First-principles data

When Sr4Sb6O19 (I23, No. 197) is calculated with DFT-r2SCAN, the B0 is 94 GPa.
When the (01-12) facet of TiVO3 (R-3, No. 148) is calculated with DFT-r2SCAN, the ionization energy is 3.59 eV.
Experiment gives TlGaTe2 (I4/mcm) a band gap of 0.84 eV (thermal gap from electrical transport). We ran DFT-HSE06 on TlGaTe2 (C2/c, No. 15) and found that its calculated band-gap energy is 1.41 eV.
When a neutral Se vacancy in Pd5Se4 (P21/c) is calculated with DFT-r2SCAN, the change in total supercell magnetisation on introducing a vacancy is 0.00 μB.
We ran DFT-r2SCAN on V4Mo3Tc (I4/mmm) and found that its ρ is 8.68 g/cc, its E_compound − E_competing phases is 11 meV atom⁻¹, its E_coh is 5.45 eV/atom and its density of states at the Fermi level is 0.54 per eV per atom.
When the (001) surface of TaGa3 (I4/mmm) is calculated with DFT-r2SCAN, the E_surf is 1.36 J/m².
We ran DFT-r2SCAN on the (100) surface of Ti3Ru6AlSi2 (Immm) and found that its E_surf is 2.63 J/m².
When the (001) facet of scheelite SrWO4 is calculated with DFT-r2SCAN, the E_surf is 0.54 J/m².
When MoO3 (C2) is calculated with DFT-r2SCAN, the Wulff-averaged surface energy is 0.16 J/m², the fractional area of the dominant set of symmetry-equivalent faces on the Wulff polyhedron is 45 %, the flatness of the equilibrium crystal habit is 1.42 and the 5 nm particle formation energy is -1.983 eV/atom.
When BaLa4As4S (I4/mmm) is calculated with r2SCAN+rVV10, the ρ is 5.66 g/cc, the E_compound − E_competing phases is 33 meV atom⁻¹ and the E_coh is 5.37 eV/atom.
We ran r2SCAN+rVV10 on InAlS3 (Cmc2_1, No. 36) and found that its average volume per atom is 22.3 Å³/atom.
When ordered Ga0.875Al0.125Sb (F-43m, No. 216) is calculated with r2SCAN+rVV10, the average volume per atom is 28.5 Å³/atom.